Simulation summary

At the r2SCAN level, BBi3O6 (Pnma) shows a nearest-neighbour B–O distance of 1.43 Å and a nearest-neighbour Bi–O distance of 2.07 Å.

At the r2SCAN level, SiSn3Ti5 (P63/mcm) shows a DOS at E_F with SOC of 0.65 per eV per atom.

According to r2SCAN, Au2LaPdZn2 (Cmmm) has an electric field gradient V_zz at La of 16.1 ×10²¹ V/m², an asymmetry parameter of the electric field gradient at La of 0.14, an absolute value of the nuclear quadrupole coupling constant of lanthanum of 80.0 MHz, a highest zero-field quadrupole resonance frequency of the La nuclei of 17.1 MHz, an electric field gradient V_zz at Pd of 9.40 ×10²¹ V/m² and an asymmetry parameter of the electric field gradient at Pd of 0.08.

At the r2SCAN level, S4SbY5 (Immm) shows a ratio of absorption cross-section to particle volume for a small sphere suspended in water at wavelengths of 400 to 700 nm of 36 μm²/μm³ and a ratio of absorption cross-section to particle volume for a small sphere suspended in water at wavelengths of 700 to 1350 nm of 11 μm²/μm³.

At the r2SCAN+rVV10 level, the Mössbauer hyperfine parameters of 99Ru in Ba4CuRuZn2 (P-6m2) shows an isomer shift (IS) at the Ru site relative to Ru metal of -0.11 mm/s, a quadrupolar coupling constant at the Ru nucleus of 0.35 mm/s, an electric field gradient V_zz at Ru of 4.46 ×10²¹ V/m² and an asymmetry parameter of the electric field gradient at Ru of 0.00.

According to r2SCAN, N4Sr3W (Pmn21) has an electron effective mass along [001] of 0.73 mₑ, an effective electron mass in the a direction of 1.1 mₑ and an electron effective mass along [010] of 2.2 mₑ.

At the r2SCAN level, F6KSr2 (Immm) shows a spin splitting between the valence band edges of 0.00 eV and a CBM offset between the two spin channels of 6.15 eV.

At the r2SCAN+U level, Co2Ni3O24P6Sb (P1) shows a net magnetic moment μ of 0.03 Bohr magnetons per atom.

According to r2SCAN, Co2Sb2Y (I4/mmm) has an average Bader volume per Y atom of 16.9 Å^3, an average Bader volume per Co atom of 14.8 Å^3 and an average Bader volume per Sb atom of 25.0 Å^3.

According to r2SCAN+U shifted to the HSE06 gap, CsF6KMo (P-31c) has a theoretical excess of the optical onset over the energy gap of 3.52 eV, an E_onset (direct absorption, α = 10/μm) of 5.88 eV, a 589 nm absorption coefficient due to k-conserving transitions of 0.00 per μm and a limiting efficiency of a 0.5-micrometre-thick solar cell based on the direct absorption spectrum of 0.3 %.

According to r2SCAN, Au3InSb2 (I4/mmm) has a hyperbolic spectral bandwidth Δ(ħω) of 0.00 eV and a mean interband ε″ (800–2500 nm) of 48.

At the r2SCAN level, Gd2Ti2O7 (C2/m) shows a theoretical hydrostatic deformation potential of the lowest direct gap (dE/d ln V) of -0.77 eV, a slope of ln(magnetic moment) vs. ln(volume) of 0.02 and a bulk modulus under hydrostatic loading of 115 GPa. In experiments on Gd2Ti2O7 (Fd-3m), the bulk modulus is 176 GPa (high-pressure X-ray diffraction).

At the r2SCAN level, Mn2TaTi3 (P4/mmm) shows a C11 of 226 GPa, a C12 of 79.7 GPa, a C13 of 84.8 GPa, a C33 of 188 GPa, a C44 of 42.6 GPa and a C66 of 33.6 GPa.

At the r2SCAN level, Mn2SiTa (Fm-3m) shows a n(Mn 3d) per atom summed over filled states of 6.1, an occupied Mn 3d band center relative to the Fermi level of -1.83 eV, a n(Ta 5d) per atom summed over filled states of 4.1, an occupied Ta 5d band center relative to the Fermi level of -3.15 eV, a n(Si 3p) per atom summed over filled states of 3.0 and an occupied Si 3p band center relative to the Fermi level of -4.50 eV.

According to r2SCAN, CuHfZr4 (P4/mmm) has a mean Bader charge on hafnium atoms of -0.35 e, a mean Bader charge on zirconium atoms of 0.41 e and a mean Bader charge on copper atoms of -1.28 e.

At the r2SCAN+rVV10 level, CuLaSrTe3 (Pnma) shows a n(La 5d) per atom summed over filled states of 2.0, a n(La 4f) per atom summed over filled states of 0.2, a VBM-referenced center of mass of the occupied La 4f partial DOS of -1.26 eV, a n(Cu 3d) per atom summed over filled states of 9.8, a VBM-referenced center of mass of the occupied Cu 3d partial DOS of -1.92 eV and a n(Te 5s) per atom summed over filled states of 1.7.

At the r2SCAN+U shifted to the HSE06 gap level, FeW3(PO4)6 (P1) shows a theoretical excess of the optical onset over the energy gap of 0.13 eV, an E_onset (direct absorption, α = 10/μm) of 3.70 eV, a 589 nm absorption coefficient due to k-conserving transitions of 4.4 per μm and a limiting efficiency of a 0.5-micrometre-thick solar cell based on the direct absorption spectrum of 23.9 %.

At the r2SCAN level, HfIn3 (I4/mmm) shows a formation energy per atom of -0.18 eV/atom.

According to r2SCAN, ScTi5Fe6 (Immm) has an ε_1 at 633 nm of 19 and an imaginary part of the relative permittivity at 633 nm of 37.

According to r2SCAN+U, CeCl6NaPu (P42nm) has a spin splitting between the valence band edges of 4.48 eV and a CBM offset between the two spin channels of 1.23 eV.

According to r2SCAN, BiAsO4 (bismuth arsenate) (Pmn21) has an energy above the ground-state hull of 37 meV/atom, an atomization energy per atom of 4.14 eV/atom, a ρ of 6.60 g/cm3 and a heat of formation with spin-orbit effects included of -1.302 eV/atom. As measured, BiAsO4 (phase not stated) has a density of 7.14 g/cm³ and a formation enthalpy of -795.21 kJ/mol, or -1.3736 eV/atom (298.15 K).

According to r2SCAN, Bi2HfMgPd2 (I-42d) has a ratio of absorption cross-section to particle volume for a small sphere suspended in water at wavelengths of 400 to 700 nm of 8.9 μm²/μm³ and a ratio of absorption cross-section to particle volume for a small sphere suspended in water at wavelengths of 700 to 1350 nm of 2.8 μm²/μm³.

At the r2SCAN level, Y3Cu8Al3 (Immm) shows a ρλ along the worst axis of 21.3 ×10⁻¹⁶ Ω m².

At the r2SCAN level, Ga5HfZn2 (C2/m) shows an orbital-resolved DOS at E_F for Hf 5d (eV⁻¹ per Hf atom) of 0.63, an orbital-resolved DOS at E_F for Zn 3d (eV⁻¹ per Zn atom) of 0.008, an orbital-resolved DOS at E_F for Ga 4s (eV⁻¹ per Ga atom) of 0.064 and an orbital-resolved DOS at E_F for Ga 4p (eV⁻¹ per Ga atom) of 0.22.

At the r2SCAN level, MnAu4In (P4/mmm) shows a net magnetic moment μ of 0.00 Bohr magnetons per atom.

At the r2SCAN level, In5NiPdSr (Imm2) shows a plasma frequency ω_p of 4.49 eV, a Fermi-surface rms average of v_F of 7.75 ×10⁵ m/s, a product of resistivity and mean free path of 20.1 ×10⁻¹⁶ Ω m², a minimum plasma frequency of 3.98 eV, a largest principal value of ω_p of 5.00 eV and a resistivity–mean free path product along the best axis of 16.5 ×10⁻¹⁶ Ω m².

At the r2SCAN+rVV10 shifted to the HSE06 gap level, C6H10CuN8O6 (P-1) shows a refractive index for 589 nm light polarised at an angle of 29° to the b-axis of 1.48, a n(589 nm) at 34° from c of 1.77 and a refractive index at 589 nm for light polarized at 45° to a of 1.81.

At the r2SCAN level, MgAuF6 (R-3) shows a n(Au 5d) per atom summed over filled states of 8.3, a VBM-referenced center of mass of the occupied Au 5d partial DOS of -4.87 eV, a n(F 2p) per atom summed over filled states of 5.6 and a VBM-referenced center of mass of the occupied F 2p partial DOS of -3.45 eV.

At the r2SCAN level, Ca2Ga5Zn3 (P-4m2) shows a n(Zn 3d) per atom summed over filled states of 10, an occupied Zn 3d band center relative to the Fermi level of -7.51 eV, a n(Ga 4s) per atom summed over filled states of 1.2, an occupied Ga 4s band center relative to the Fermi level of -6.44 eV, a n(Ga 4p) per atom summed over filled states of 2.6 and an occupied Ga 4p band center relative to the Fermi level of -3.26 eV.

According to r2SCAN, F6HHg2 (C2/m) has an atomic volume of 16.4 Å³/atom.

According to r2SCAN, GaMnPt (P-62m) has a DOS at E_F with SOC of 0.33 per eV per atom.

At the r2SCAN level, AgCaIn5 (P4/mmm) (remark: metallic, and in good metals electrons carry most of the heat) shows a κ_e (Wiedemann–Franz, 300 K) of 40 W/(m K), a K/μ of 3.03, a compressional wave velocity of 3.19 km s⁻¹, a speed of sound (transverse waves) of 1.53 km s⁻¹, a Debye sound velocity v_D of 1.72 km s⁻¹, a Debye temperature θ_D of 175 K and a minimum phonon thermal conductivity of 0.41 W/(m K).